Simulation summary

| Crystal | Space group | Case | Method | Remark | Result | experiment |
|---|---|---|---|---|---|---|
| NbCr3O8 | Pm | - | DFT-PBE | - | density of electronic states g(E) within roughly 0.4 eV on either side of the Fermi level 0.308 states/eV per atom; DOS spin polarization near EF 99.85 %; maximum local spin moment 2.052 μB | - |
| NaLi7O4 | Cm | - | DFT-PBE | doubtful: it includes the strain energy of another functional's geometry | formation energy -1.7 eV per atom | - |
| Pb6ZnTe7 | R-3m | - | DFT-PBE | - | calculated direct gap Eg,dir 0.521 eV | - |
| ZrMoMn2Ru4 | R-3m | +0.75% biaxial strain in the (0001) plane | DFT-PBEsol | - | unit cell dimension a 4.365 angstrom; c lattice constant 21.18 angstrom; volumetric mass density 9.995 g cm⁻³; mean NN distance 2.590 angstrom; shortest Mn–X distance (X in the first shell) 2.576 angstrom; d_max from Mn to its first coordination shell 3.079 angstrom | - |
| 3R-NbS2 | R3m | - | optB88-vdW | - | calculated electronic band gap 0.0 eV | NbS2 (P63/mmc): band gap 0 eV (a metal, no gap) |
| IrAl3 | R-3m | - | vdW-DF-cx | - | density of electronic states g(E) within roughly 0.2 eV on either side of the Fermi level 0.402 states/eV per atom | - |
| zinc-blende InAs | F-43m | - | PBE0 | - | calculated electronic band gap 0.8 eV | band gap 0.36 eV (zinc blende) |
| CSi3 | P3m1 | - | GFN1-xTB (tight binding) | without LO-TO splitting | ω_max(Γ) 667 1/cm | - |
| KLiH2O2 | C2 | - | GW (G0W0@PBE) | - | calculated electronic band gap 5.7 eV | - |
| CSi9 | Cm | - | DFT-r2SCAN | - | unit cell dimension a 12.23 angstrom; b 3.686 angstrom; c lattice constant 9.070 angstrom; volumetric mass density 2.471 g cm⁻³; mean NN distance 2.178 angstrom; conventional unit-cell parameter β 119.5 deg | - |
| ordered Sn0.5Ge0.5C | Cm | +1% biaxial strain in the (001) plane, other dimensions held | DFT-PBEsol | - | electron band mass 0.19 m_0 | - |
| rock-salt HfN | Fm-3m | - | CHGNet 0.3.0 (machine-learned potential) | - | longitudinal sound velocity vl (polycrystalline) 4.738 km/s; vt (polycrystal) 1.810 km/s; Debye temperature from elastic constants 269.8 K | Debye temperature 421 K (calorimetric) |
| Ba3Co2Si4O14 | C2 | - | DFT-r2SCAN | - | net spin moment 0.3 μ_B/atom | - |
| Mo3S5Te | - | sheet, +0.5% biaxial strain in its plane | DFT-PBE | - | harmonic mean of the directional hole effective masses 3.763 m_0; ΔE vs. the undeformed cell 0.519 meV/atom; average in-plane stress (tensile positive) 0.727 N/m | - |
| Zn6SSe2Te3 | P3m1 | - | Stillinger-Weber (force field) | without LO-TO splitting | ω_max(Γ) 411 1/cm | - |
| RbO3Cl | R3m | -0.8% uniaxial strain along [1-100] | PBE+D3(BJ) | - | direction-averaged optical dielectric constant 2.292; directionally averaged long-wavelength refractive index 1.514 | unstrained RbO3Cl (R3m): refractive index 1.572 (at 589 nm, in the basal plane) |